rock-salt PbTe (Fm-3m), (110) surface, 13.7 Å film; PET-OMat-S (machine-learned potential); surface formation energy 0.21 J/m2
C3 Hf1 Ta2, slab cut parallel to the (001) plane, about 10 Å thick ({110} on the underlying cubic axes); WC; theoretical band-gap energy 0.00 eV
C1 Hf1 N1 Ti1 (P4/mmm); GGA-PBE; density of states within about 0.2 eV of the Fermi energy 0.313 states/eV per atom; mean Fermi velocity ⟨v$_F$⟩ 6.397 10⁵ m/s
Al1 Co2 Nb1(110) surface (P4/mmm), 5.9 Å film; r²SCAN; work function 4.34 eV
LaNi2Si2, (100) film, about 8 Å thick (on the ordered crystal's own axes), with Y for the outermost La; GGA-PBE; density of states within about 0.2 eV of the Fermi energy 0.702 states/eV per atom
rhombohedral B$_4$C; HSE06; theoretical widest band gap in the vicinity of the Fermi level 2.549 eV; theoretical ε(lowest unoccupied) − ε(highest occupied) 2.549 eV; vs measured: band gap 2.0 eV (icosahedral)
Ti3GaAl2 (P2/m), (001) surface, 13.9 Å film; LDA; work function 4.57 eV
B1 LiCl; r²SCAN; harmonic average of the effective mass of holes over crystal directions 1.175 m_e; modulus of rigidity (Hill average) 25.03 GPa; modulus of elasticity (Hill average) 61.07 GPa; elastic stiffness c11 66.13 GPa; elastic stiffness c12 21.45 GPa; elastic stiffness c44 27.00 GPa; vs measured: shear modulus 19.23 GPa (rock salt, 295 K, Hill average of single-crystal constants, ultrasonic pulse), Young's modulus 47.97 GPa (NaCl structure, polycrystal, 298 K, Voigt-Reuss-Hill average of single-crystal constants, from single-crystal elastic constants), C11 49.4 GPa (300 K), C12 22.23 GPa (NaCl type, single crystal, 299 K), C44 24.6 GPa (rock-salt, single crystal, 298 K)
α-SnO (P4/nmm), sheet, 1 layer; LDA; ionization potential (IP) 5.48 eV; vs measured: SnO (P4/nmm): ionisation energy 4.65 eV (film, p-type, measured in air, photoelectron spectroscopy in air)
rutile (TiO$_2$), (100) surface plane, 9.3 Å film; GGA-PBE; surface formation energy 0.58 J/m2; vs measured: TiO2 (rutile, P42/mnm): mean surface energy 2.2 J/m² (calorimetry)
Pt3 Ta1 (Pmmn), platinum-site zinc (Zn$_{Pt}$) (site 2 of 2), 8.33% Zn; r²SCAN; density of states within about 0.4 eV of the Fermi energy 0.411 states/eV per atom
NaLaTi2O6 (I-42m), Ca substituting for Na, 1 in 4; GGA-PBEsol (remark: doubtful); largest atomic spin magnetic moment 0.038 μB